Computed values

| crystal | space group | system | theory | remark | result | lab value |
|---|---|---|---|---|---|---|
| GaAlN2 | Pmn21, No. 31 | - | PET-OMat-S (machine-learned potential) | - | formation energy -1.0 eV per atom | - |
| ScBAl2N4 | P3m1, No. 156 | - | DFT (LDA) | - | density 3.422 g/cm³; mean distance to the nearest neighbour 1.779 Å; lattice constant a 3.058 Å; lattice constant c 19.86 Å; mean distance from the B site to its 4 nearest neighbours 1.744 Å | - |
| lithium bismuthate (LiBiO3) | R-3, No. 148 | on the lattice of LiNbO3 | DFT-PBEsol | - | lowest optical phonon at the zone centre (negative if imaginary) 95.52 cm⁻¹ | - |
| Li5PS4Cl2 | Amm2 | +1% biaxial strain in the (001) plane, other dimensions held | DFT-PBEsol | - | calculated smallest direct gap 2.700 eV | - |
| HfZrNb2O8 | P-4m2, No. 115 | - | DFT-PBE | doubtful | density of states within about 0.4 eV of the Fermi level 0.515 states/eV per atom | - |
| MgZnO2 | R3m, No. 160 | +2.4% uniaxial strain along [11-20] | DFT-PBEsol | - | calculated band gap 1.5 eV | MgZnO2 (alloy, P63mc): band gap 4.5 eV (film) |
| Sc3B5N8 | Pmm2 | on the lattice of Al3B5N8 | rev-vdW-DF2 | - | density of states within about 0.4 eV of the Fermi level 0.114 states/eV per atom | - |
| Si4GeC3 | Cm | +1.5% uniaxial strain along [010], other dimensions held | DFT-PBE | doubtful | energy relative to the unstrained cell 2.025 meV/atom | - |
| iron orthotantalate (FeTaO4) | F222, No. 22 | +1.6% uniaxial strain along [100] | PET-OMat-S (machine-learned potential) | - | energy relative to the unstrained cell 2.461 meV/atom; uniaxial stress, positive in tension 4.031 GPa | - |
| Al4GeO8 | C2/m, No. 12 | - | SevenNet-l3i5+D3(BJ) (machine-learned potential) | - | bulk modulus 173 GPa | - |
| Cd2SSe | P3m1, No. 156 | +1.5% uniaxial strain along [0001], other dimensions held | PET-OMAD-S (machine-learned potential) | - | energy relative to the unstrained cell 1.559 meV/atom; uniaxial stress, positive in tension 1.264 GPa | - |
| m-hafnium(IV) oxide | - | +3% uniaxial strain along [100] | DFT-PBE | - | energy relative to the unstrained cell 7.790 meV/atom; uniaxial stress, positive in tension 7.320 GPa | - |